Computed values

rev-vdW-DF2 gives monoclinic magnesium tin iodide MgSn$_{2}$I$_{6}$ (C2/m, no. 12) (fixed MgGe$_{2}$I$_{6}$ cell) a mean electron effective mass of 0.47 m_e.
r2SCAN+D3(BJ) gives orthorhombic Sc$_{2}$Te$_{3}$ (scandium sesquitelluride) (Fmm2, no. 42) a volume of 30 Å³/atom. In the lab, Sc2Te3 (Fddd) shows a volume of 29.41 Å³/atom (298 K, diffraction).
r2SCAN+D3(BJ) gives gray arsenic (R$\bar{3}$m, no. 166) (P = 0.5 GPa) a density of states within about 0.2 eV of the Fermi level of 0.067 states/eV per atom.
LMBJ gives 1T-platinum disulphide (biaxially strained by +1% in the (10$\bar{1}$0) plane) (remark: doubtful) a mean electron effective mass of 0.40 m_e.
HSE06 predicts that monoclinic Ag$_{2}$CdSiS$_{2}$Se$_{2}$ (C2, no. 5) (biaxially strained by -0.8% in the (001) plane) has a computed smallest direct gap of 1.885 eV and a median energy of the optical transitions of 6.539 eV.
PBEsol predicts that rhombohedral intermetallic CsNaTlBi (R3m, no. 160) has a formation energy of -0.3 eV/atom.
WC gives tetragonal intermetallic CaCuBi (P4/nmm, no. 129) a formation energy of -0.5 eV/atom.
PBEsol predicts that tetragonal Gd$_{2}$SbO$_{2}$ (I4/mmm, no. 139) (fixed Sc$_{2}$SbO$_{2}$ cell) has a density of states within about 0.2 eV of the Fermi level of 0.137 states/eV per atom, a spin polarisation near the Fermi level of -1.83 % and a largest spin moment on one atom of 6.748 μB.
PBEsol gives monoclinic Al$_{4}$N$_{3}$P (Cm, no. 8) an extinction coefficient at 193 nm of 1.916.
WC gives HfPd4Ga3 (R-3m) a density of states within about 0.2 eV of the Fermi level of 0.507 states/eV per atom.
PBEsol predicts that rhombohedral zinc gallium tin oxide ZnGa$_{2}$SnO$_{6}$ (R3, no. 146) has a formation energy of -1.8 eV/atom.
PBEsol gives AlB2-type chromium diboride a density of states within about 0.2 eV of the Fermi level of 0.863 states/eV per atom, a mean Fermi velocity of 2.755 10⁵ m/s, a spin polarisation near the Fermi level of 53.20 %, a shear modulus (Hill average) of 147.5 GPa, a Young's modulus (Hill average) of 374.6 GPa and an elastic constant C11 of 594.4 GPa. In experiments on CrB2 (P6/mmm), the shear modulus is 175 GPa (single crystal, 300 K, rectangular parallelepiped resonance), the Young's modulus is 540 GPa and the C11 is 583.7 GPa (single crystal, 300 K, rectangular parallelepiped resonance).